Simulation summary

- VO2 (I4_1/a, no. 88), same cell size and shape as NbO2: r2SCAN maximum atom-resolved spin moment 0.840 μB
- SrGe2V2O8 (P-3c1): r2SCAN maximum atom-resolved spin moment 1.820 μB
- VSe2, two-dimensional crystal: LDA maximum atom-resolved spin moment 0.640 μB
- Zr2FeSe2S2 (Cm): PBE maximum atom-resolved spin moment 2.233 μB
- Na2VO3 (Cmc21), on the lattice of Na2SiO3: PBE maximum atom-resolved spin moment 1.065 μB
- Cs4CdNi3F12 (R-3m, no. 166): PBEsol maximum atom-resolved spin moment 1.672 μB
- MnV2P2O10 (Fdd2, no. 43): r2SCAN maximum atom-resolved spin moment 4.650 μB
- MnTi2C2 (P4/mbm, no. 127): PBE maximum atom-resolved spin moment 0.260 μB
- CrPt2CoO4 (C2/m, no. 12), -0.75% biaxial strain parallel to (001): PBEsol maximum atom-resolved spin moment 2.661 μB, half-trace of the in-plane stress tensor (compression negative) -3.340 GPa
- CaMnGa3 (P4/mmm, no. 123): PBE maximum atom-resolved spin moment 3.240 μB
- NaCoTi3O8 (Cm, no. 8): PBE+U maximum atom-resolved spin moment 2.990 μB
- RbNiCl3 (P63/mmc): r2SCAN maximum atom-resolved spin moment 1.573 μB; vs experiment: ordered moment = 1.2 μB (for Ni, neutron diffraction)
- Ca2Ti2MnO8 (C2/m, no. 12): optB86b-vdW maximum atom-resolved spin moment 2.677 μB
- RbCoMnF6 (C2/m, no. 12): PBE+U maximum atom-resolved spin moment 3.870 μB
- GdScO3 (P3m1, no. 156): PBEsol maximum atom-resolved spin moment 6.766 μB
- Sr2VReS6 (Fm-3m, no. 225): PBEsol (remark: doubtful) maximum atom-resolved spin moment 0.763 μB